DFT results

We ran PET-OMat-S (machine-learned potential) on Ti2Mo2Ru [I4/mmm, No. 139] and found that its volume per atom is 15 Å³ per atom. When KHg2AlS4 [I222] (at 1.5 GPa) is calculated with DFT (LDA), the volume per atom is 23 Å³ per atom. When SnSi7 [R3] (+4.5% biaxial strain in the (0001) plane) is calculated with DFT-r2SCAN, the volume per atom is 21 Å³ per atom. As measured, CuGaSe2 (I-42d) has a volume of 21.76 Å³/atom (293 K, diffraction). When chalcopyrite CGSe is calculated with DFT-r2SCAN, the volume per atom is 22 Å³ per atom.